{"compound": "AuNiCa4", "space_group": "Pmc2_1, orthorhombic", "method": "r2SCAN", "crystallographic density Dx [g/cm^3]": 3.78, "energy relative to the most stable decomposition products [meV per atom]": 49, "cohesion energy [eV/atom]": 3.06, "total DOS at the Fermi energy [per eV per atom]": 0.58}
{"compound": "Sn4SeBr6", "space_group": "Cm, monoclinic", "method": "r2SCAN+rVV10", "V/N [A^3/atom]": 30.3}
{"compound": "NiCaAsH2", "space_group": "P-6m2, hexagonal", "method": "PBEsol", "bulk resistivity at room temperature [μΩ-cm]": 18.8}
{"compound": "cubic perovskite RbHgF3", "space_group": "Pm-3m", "method": "r2SCAN", "magnetic moment [μ_B/atom]": 0.00}
{"compound": "PbRbBr3", "space_group": "R-3, rhombohedral", "method": "r2SCAN+rVV10", "magnetic moment [μ_B/atom]": 0.00}
{"compound": "Zn2PtCaGe", "space_group": "I4mm, tetragonal", "method": "r2SCAN", "planar-surface αs [%]": 40, "negative of the ratio of the real to the imaginary part of the permittivity at 633 nm": 0.19, "optical reflectance for 633 nm light [%]": 56, "visible light transmission (VLT) at 10 nm film thickness [%]": 25, "polarization contrast in reflectance at 633 nm [points]": 18}
{"compound": "cubic perovskite MgCsCl3", "space_group": "Pm-3m, cubic", "method": "HSE06", "calculated min. direct gap [eV]": 5.73, "lab value": "MgCsCl3 (P63/mmc): band gap 8.5 eV"}
{"compound": "CsSc(SO4)2", "space_group": "P-3m1", "method": "HSE06", "calculated VBM–CBM gap [eV]": 6.23}